Compound & Space group & System & experiment & Method & Remark & Result \\
\hline
ordered Ba0.5Sr0.5O2 & I422, tetragonal & - & - & r²SCAN & - & reciprocal of the direction-averaged inverse hole effective mass 1.344 m_e \\
B2 CoFe & Pm-3m & -1% biaxial strain in the (001) plane & unstrained Fe0.5Co0.5 (Pm-3m): saturation moment per atom 2.42 μB (magnetization) & GGA-PBE & - & magnetic moment per atom 2.26 Bohr magnetons per atom \\
O8PbSi2Zr & Imm2, orthorhombic & at p = 5 GPa & - & PET-OMat-S (machine-learned potential) & - & average volume per atom 10.6 Å³/atom \\
CuInSe2 & Pmn21 & - & CuInSe2 (chalcopyrite, I-42d): density 5.77 g/cm³ & GGA-PBE & - & a 4.192 Å; lattice parameter b 8.368 Å; c 5.843 Å; ρ_calc 5.449 g cm⁻³; mean nearest-neighbour distance 2.489 Å; shortest Se nearest-neighbour distance 2.428 Å \\
La2Lu2O9Y2 & P3m1, trigonal & uniaxial strain ε = +2.4% along [0001] & - & r²SCAN & doubtful & reciprocal of the direction-averaged inverse hole effective mass 4.284 m_e \\
WMo & Ama2 & +3.6% biaxial strain in the (010) plane, other dimensions held & - & GGA-PBE & - & density of states within about 0.2 eV of the Fermi energy 0.506 states/eV per atom; energy relative to the unstrained structure 75.66 meV atom⁻¹; mean in-plane stress (negative in compression) 19.19 GPa \\
NbTaCSi & R3m & - & - & r²SCAN & - & average volume per atom 14.1 Å³/atom \\
ordered In0.5Ga0.5N & P3m1, trigonal & - & In0.5Ga0.5N (alloy, wurtzite, P63mc): band gap 1.75 eV (film, 295 K, optical absorption) & GGA-PBE & - & calculated energy band gap 0.15 eV \\